DFT results

compound  space group  system  functional  remark  result  lab value
Nb₄CP₃  P3m1, no. 156  point defect Vac_Nb× (site 6 of 8), 48-site supercell  r2SCAN meta-GGA  -  near-Fermi-level density of states (DOS, window half-width ≈ 0.4 eV) 0.444 states/eV per atom  -
YSi₂TaO₈  I-4m2, no. 119  point defect Hᵢ×, 36-site supercell  WC  -  total spin moment per cell 1 μB; largest local spin magnetic moment μ_spin 0.311 μB  -
Al₃Ga₃As₄Bi₂  Cm, no. 8  point defect Asᵢ×, pure-element reservoirs, 48-atom supercell  r2SCAN meta-GGA  doubtful  energy of formation 2.46 eV  -
Zr₂GeSi₃O₁₂  P2, no. 3  -  r2SCAN meta-GGA  -  calculated bandgap 5.00 eV  -
HfNF  P-1  (001) surface, 15.9 Å film  DFT (PBE)  -  specific surface energy 1.16 J m-2  -
M'-YTaO4  P2/c  neutral Y-on-Ta antisite, 24-atom cell, from the pure elements  optB88-vdW  doubtful: it includes the strain energy of another functional's geometry  energy of formation 3.96 eV  -
SrPt2  Fd-3m  La substituting for Sr, 1 in 8  DFT (PBE)  -  energy of substitution -0.69 eV  -
RhNiAl₂  P4/mmm, no. 123  (110) facet, slab thickness = 10.4 Å  DFT (PBEsol)  -  workfunction 4.84 eV  -
Mo4SSe7  Pm  neutral H interstitial, 24-atom cell, from the pure elements  DFT-LDA  doubtful: it includes the strain energy of another functional's geometry  energy of formation 0.83 eV  -
Si₂CGe  I-42d, no. 122  -  DFT (PBEsol)  -  formation energy from the elements 0.10 eV atom⁻¹  -
R8 Ge  R-3  (11-20) surface, 11.1 Å film, hydrogen-capped  DFT (PBEsol)  -  valence band maximum below the vacuum level 4.24 eV  -
Ta5Nb  P2/m  (100) surface, 5.7 Å film  r2SCAN meta-GGA  -  near-Fermi-level density of states (DOS, window half-width ≈ 0.2 eV) 1.106 states/eV per atom  -
LaScTa₂O₈  Cm, no. 8  point defect Vac_O× (site 4 of 8), 24-site supercell  DFT (PBE)  -  largest host-atom relaxation distance 0.388 Å  -
D1a MoNi₄  -  (110) facet, slab thickness = 8.1 Å  WC  -  near-Fermi-level density of states (DOS, window half-width ≈ 0.2 eV) 1.295 states/eV per atom  -
α-quartz silicon dioxide  P3₂21, no. 154  -  DFT-LDA  -  cell volume per atom 11.4 A^3/atom  volume = 12.58 Å³/atom (diffraction)
Li₂Zn₂AsP  P-4m2, no. 115  -  DFT (PBE)  -  mixing energy relative to LiZnP and LiZnAs in the F-43m structure 5.453 meV atom⁻¹  -
Ga₂TeSe  P3m1, no. 156  point defect Vac_Ga× (site 1 of 8), 48-site supercell  r2SCAN+D3(BJ)  doubtful: the moment doesn't fit the electron count, so bands are partly filled on this k-mesh  calculated widest DOS gap near the Fermi level EF 0.619 eV; calculated E_LUMO − E_HOMO 0.000 eV  GaTe0.5Se0.5 (alloy, monoclinic, C2/m): band gap = 1.8 eV (nanostructure, photoluminescence)
HfGeZrTiO₈  Pm, no. 6  point defect N_O (next to 1 Hf and 2 Ti), x_N = 12.5%  PBEsol+U  -  total spin moment per cell 1 μB; largest local spin magnetic moment μ_spin 0.780 μB  -
HfSSe  -  point defect Vac_Hf× in a sheet, 36-site supercell  DFT (PBEsol)  -  conduction band minimum below the vacuum level 6.09 eV  -
In2Ga2SSe3  P3m1  P substituting for S, 1 in 4  vdW-DF-cx  doubtful  total spin moment per cell 0.159 μB; largest local spin magnetic moment μ_spin 0.036 μB  -
dimolybdenum nitride  R-3m, no. 166  (10-11) facet, slab thickness = 9.8 Å  DFT (PBE)  -  near-Fermi-level density of states (DOS, window half-width ≈ 0.2 eV) 0.643 states/eV per atom  -
willemite-II Si3N4  I-43d  Al substituting for Si, 1 in 12  DFT (PBEsol)  -  total spin moment per cell 0.995 μB; largest local spin magnetic moment μ_spin 0.063 μB  -
α-cristobalite germanium oxide  P4₁2₁2, no. 92  (001) facet, slab thickness = 9.1 Å  DFT (PBE)  -  valence band maximum below the vacuum level 8.09 eV  -
AlGaTe₂  -  two-dimensional crystal  SCAN  doubtful: it includes the strain energy of another functional's geometry  E_mix (reference: AlTe and GaTe sheets of the same type) -19.74 meV atom⁻¹  -